| Formula | Symmetry | System | Theory | Remark | Result | experiment |
|---|---|---|---|---|---|---|
| MgZn₆O₇ | I4̄m2 | iron at the zinc position (Fe(Zn)) (site 3 of 3), 8.33% Fe-doped | PBEsol | doubtful: the moment doesn't fit the electron count, so bands are partly filled on this k-mesh | net spin moment of the cell 4.236 μB; largest spin moment on one atom 3.402 μB | - |
| RbCuH₂ | Fd3̄m | - | PBEsol | - | static dielectric constant 11 | - |
| NiCu3Al3 | R3m | - | EAM (force field) | doubtful: it relaxed to a cell whose proportions differ from the given one's by over 8%; without LO-TO splitting | highest zone-center phonon frequency 281 cm⁻¹ | - |
| Mg₂Pd₃Sn₂ | R3m | silver at the palladium position (Ag(Pd)) (site 2 of 3), sublattice concentration 1/12 | SCAN | doubtful: it includes the strain energy of another functional's geometry | substitution energy 1.4 eV | - |
| Sr₅InGa₅ | P6̄m2 | - | LDA | - | density of states within about 0.4 eV of the Fermi level 0.556 states/eV per atom | - |
| sodium peroxide (NaO) | P6₃/mmc | (112̄0) surface, 7.4 Å slab | HISS | - | theoretical band gap 3.6 eV | - |
| zirconium orthosilicate (ZrSiO₄) | I4₁/amd | - | MACE-MPA-0+D3(BJ) (machine-learned potential) | - | volume 11 Å³ per atom | volume = 10.90 Å³/atom (diffraction) |
| Bi₆SbAs₃Se₄ | P1 | - | r²SCAN | doubtful: this method may have relaxed the cell to another structure than the given one | volume 30 Å³ per atom | - |
| TaMo | P4/nmm | neutral interstitial oxygen (Oᵢ), cell size N_atoms = 32 | r²SCAN | - | largest shift of a host atom 0.147 Å | - |
| Hf₆GeAs₂ | P31m | neutral interstitial oxygen (Oᵢ), relative to the pure elements, supercell of 27 atoms | r²SCAN | doubtful | formation energy -3.8 eV | - |
| Co3Ni5 | Pmm2 | neutral Co vacancy (site 3 of 3), 32-atom cell, Co-rich | PBEsol | - | formation energy 1.9 eV | - |
| CaYPd₄Al₂ | P6̄m2 | lanthanum at the yttrium position (La(Y)), sublattice concentration 1/4 | OFR2 | - | substitution energy 0.3 eV | - |
| PdAu₃In₂(001) surface | C2/m | 8.9 Å slab | PBEsol | - | theoretical band gap 0.0 eV | - |
| ordered Ta₁.₇₅Nb₀.₂₅N | P3m1 | carbon at the nitrogen position (C(N)) (site 4 of 4), sublattice concentration 1/16 | HSE06 | - | substitution energy 0.2 eV | - |
| SrCa₂Cu₉(100) surface | C2/m | 8.4 Å slab | HISS | - | work function 3.2 eV | - |
| Cs₂BaSn₂Te₄ | C2/m | neutral interstitial hydrogen (Hᵢ), relative to the pure elements, supercell of 27 atoms | r²SCAN | - | formation energy 1.1 eV | - |
| Ni₆CuGe | P6̄m2 | platinum at the nickel position (Pt(Ni)) (site 1 of 2), sublattice concentration 1/18 | SevenNet-l3i5 (machine-learned potential) | - | substitution energy -0.2 eV | - |
| ScHfZn2 | Fm-3m | - | HSE06 | - | theoretical band gap 0.0 eV | - |
| Fe₂Pd₄Ni₅ | C2/m | - | r²SCAN | - | density 10.02 g/cm³; mean distance to the nearest neighbour 2.524 Å; lattice constant a 13.28 Å; lattice constant b 3.648 Å; lattice constant c 5.898 Å; β of the conventional cell 105.5 ° | - |
| Y₃BiO₆ | R3̄ | arsenic at the bismuth position (As(Bi)) (site 2 of 2), sublattice concentration 1/4 | AK13 | - | theoretical widest gap near the Fermi level 3.913 eV; theoretical gap between filled and empty levels 3.913 eV | - |
| Ba2Ag2S2Se | C2/m | (001) surface, 11.9 Å film | HLE16 | - | theoretical band gap 2.6 eV | - |
| ordered Bi₂S₀.₅Te₂.₅ | P1 | tin at the bismuth position (Sn(Bi)) (site 4 of 4), sublattice concentration 1/12 | HSE06+D3(BJ) | - | theoretical widest gap near the Fermi level 0.307 eV; theoretical gap between filled and empty levels 0.000 eV | - |
| Ag2CO3 | P21/m | Se substituting for C, 12.5% Se | r²SCAN | - | lattice constant a 3.289 Å; lattice constant b 9.730 Å; lattice constant c 4.835 Å; mean distance from the doped site to its 3 nearest neighbours 1.706 Å; change in volume per atom 2.945 % | - |
| β-lead(IV) oxide(100) surface | - | 12.5 Å slab | LDA | doubtful: it includes the strain energy of another functional's geometry | surface energy 1.1 J/m² | - |